With r²SCAN, we obtain for Ga(Si) (site 1 of 2) in YSi2NbO8 (space group No. 119) (25% Ga doping) a calculated widest gap near the Fermi level of 2.714 eV and a calculated gap between filled and empty levels of 0.000 eV.
Calculations on Zr (space group Fm-3m) with r²SCAN yield a density of states within about 0.2 eV of the Fermi level of 1.410 states/eV per atom and a mean Fermi velocity of 4.993 10⁵ m/s.
Calculations on a sheet of LiBiCl4 (space group No. 12) (thickness of 2 layers) with r2SCAN+rVV10 yield an electron affinity of 4.5 eV.
With PBE, we obtain for PdNiGeSi(001) surface (space group No. 11) (12.0-Å-thick slab) a density of states within about 0.2 eV of the Fermi level of 0.388 states/eV per atom.
Calculations on the (110) surface of YScN2 (space group P4/mmm) (7.1 Å film) with PBE yield a calculated smallest direct gap of 0.172 eV.
With PBE+D3, we obtain for Cd5S2Se2Te(100) surface (space group No. 119) (8.6-Å-thick slab) a calculated band gap of 1.1 eV.
Calculations on K4ZnP2(11-20) surface (space group No. 166) (14.2-Å-thick slab) with PW91 yield an electron affinity of 2.3 eV.
In the lab, BaFe2As2 (122-type iron arsenide, I4/mmm) shows a work function of 1.8 eV ((001) face, photoemission spectroscopy). Calculations on the (100) surface of tetragonal BaFe2As2 (space group I4/mmm) (11.7 Å film) with RPBE (remark: doubtful) yield a work function of 3.6 eV.
Calculations on Al6P2Sb3As (space group No. 8) with PBE (remark: doubtful) yield a hole mass (harmonic mean over directions) of 0.334 m_e.
Calculations on a neutral As vacancy in rock-salt LaAs (space group Fm-3m) (32-atom cell, La-rich) with r²SCAN yield a formation energy of 0.1 eV.
Calculations on NbMo2 (space group No. 164) with AM05 yield a calculated band gap of 0.0 eV.
Calculations on Ga2AsBi (space group P3m1) with PBE yield a lattice constant a of 4.302 Å, a lattice constant c of 7.111 Å, a density of 6.169 g/cm³, a mean distance to the nearest neighbour of 2.582 Å and a shortest distance between two atoms of 2.516 Å.
As measured, CuGaSe2 (I-42d) has an electron affinity of 4 eV. Calculations on chalcopyrite CuGaSe2(110) surface (10.1-Å-thick slab) with optB86b-vdW yield an electron affinity of 4.5 eV.
Calculations on PdPtAs4 (space group No. 14) with PBEsol yield a formation energy of -0.4 eV per atom.
Calculations on Fe4Ni (space group No. 87) with MACE-MPA-0 (machine-learned potential) (remark: without LO-TO splitting) yield a highest zone-center phonon of 252 cm⁻¹.
With PBEsol, we obtain for neutral Mg(Zn) in MgZn2O3 (space group No. 119) (30-atom supercell at -2.4% (001) epitaxial strain) a mean outward shift of the defect site's first shell of neighbours of -0.005 Å and a largest shift of a host atom of 0.018 Å.